NdTeO3Br (P4/nmm): calculated and measured properties

Volume: calculated: r2SCAN+rVV10 16.62 Å³/atom | measured: 18.55 Å³/atom (293 K, diffraction)